r2SCAN+U run on CaCoCs₂O₄ (I4̄, no. 82) finished: volume per atom = 20.5 Å^3/atom
hybrid DFT (HSE06) run on ClIPd (Pc, no. 7) finished: calculated lowest direct bandgap = 1.59 eV
r2SCAN+rVV10 run on Hg₃Na₄O₄ (P4/mmm, no. 123) finished: formation enthalpy = -1.09 eV atom⁻¹
DFT (r2SCAN) run on Eu(OH)Br2 (P21/m) finished: formation enthalpy = -1.89 eV atom⁻¹
DFT-PBE run on A15 Ta3Au (Pm-3n) finished: volume per atom = 18.0 Å^3/atom; vs observed: volume 17.78 Å³/atom (diffraction)
PBE0 run on alpha-AlNaO₂ finished: volume per atom = 9.4 Å^3/atom
TASK run on O₄SiZn₂ phase II finished: calculated electronic band gap = 4.61 eV; vs observed: O4SiZn2 (willemite, R-3): band gap 5.4 eV
DFT-PBE run on Ni3Mn2F10 (C2/m) finished: maximum local magnetic moment = 4.07 μ_B, saturation magnetisation μ_0M_s = 0.52 T, energy by which FM order is favored over the best competing order = -95 meV per magnetic atom
r2SCANh run on AgF₄K (I4/mcm, no. 140) finished: calculated lowest direct bandgap = 3.45 eV, calculated density = 3.78 g/cm3; vs observed: density 3.81 g/cm³ (KBrF4 type, powder, X-ray density)
r2SCAN+U run on gurimite (Ba₃O₈V₂) finished: formation enthalpy = -3.08 eV atom⁻¹
r2SCAN+U run on Mn₇O₁₂ (C2/m, no. 12) finished: formation enthalpy = -1.86 eV atom⁻¹
hybrid DFT (HSE06) run on NaLiTiO3 (C2) finished: magnetization M = 0.00 μB per atom
r2SCAN+rVV10 run on Br₆K₂Ti (P2₁/c, no. 14) finished: volume per atom = 30.2 Å^3/atom
DFT (r2SCAN) run on CrKSe₂ (R3̄m, no. 166) finished: calculated density = 4.40 g/cm3, energy relative to the most stable decomposition products = -57 meV atom⁻¹, atomization energy per atom = 3.48 eV atom⁻¹
DFT (r2SCAN) run on Sr3P2S8 (P-3) finished: magnetization M = 0.00 μB per atom
DFT (r2SCAN) run on Ba₆O₁₁V₂ (Pm, no. 6) finished: formation enthalpy = -2.87 eV atom⁻¹
r2SCAN+U run on BaNiO₆PoSr (I4̄, no. 82) finished: calculated density = 7.14 g/cm3
hybrid DFT (HSE06) run on B2CN2 (P3m1) finished: calculated electronic band gap = 0.12 eV
DFT (r2SCAN) run on GaLaPt (Pnma, no. 62), non-spin-polarized finished: shear modulus = 26 GPa, elastic modulus = 72 GPa
hybrid DFT (HSE06) run on Mn₂OSe (P4/mmm, no. 123) finished: calculated lowest direct bandgap = 2.33 eV
an optimally tuned hybrid (PBE-based, with a spin-orbit correction) run on double perovskite F₆InK₂Li finished: calculated Eg,dir − Eg,fund (OT hybrid functional) = 0.00 eV
DFT (r2SCAN) run on Li5Ir2Ga2 (P-3m1) finished: calculated electronic band gap = 0.00 eV
DFT (r2SCAN) run on Na₃NiO₄ (Pmn2₁, no. 31) finished: magnetization M = 0.00 μB per atom
DFT (r2SCAN) run on Cl₆Cu₂Zr (R3̄, no. 148) finished: calculated electronic band gap = 1.72 eV
DFT (r2SCAN) run on CoGa₄ (Im3̄m, no. 229) finished: volume per atom = 16.7 Å^3/atom
r2SCAN+U run on CrMnO₆Sb (P4̄2₁m, no. 113) finished: formation enthalpy = -1.93 eV atom⁻¹
DFT (r2SCAN) run on Ni2Ru3Be4P (R-3m) finished: volume per atom = 10.3 Å^3/atom
DFT-PBEsol run on Co3Be2Si (P-3m1) finished: calculated density = 6.82 g/cm3, N(EF) = 0.26 per eV per atom
hybrid DFT (HSE06) run on Al2TaO5F (Pmn21) finished: calculated lowest direct bandgap = 4.89 eV
rev-vdW-DF2 run on IInO (Pmmn, no. 59) finished: formation enthalpy = -1.13 eV atom⁻¹
DFT (r2SCAN) run on Be₃Fe (P6₃/mmc, no. 194), non-spin-polarized finished: volume per atom = 8.2 Å^3/atom
r2SCAN+U+rVV10 run on thortveitite-type Mn₂O₇P₂ finished: calculated density = 3.75 g/cm3; vs observed: density 3.71 g/cm³ (monoclinic, 298 K)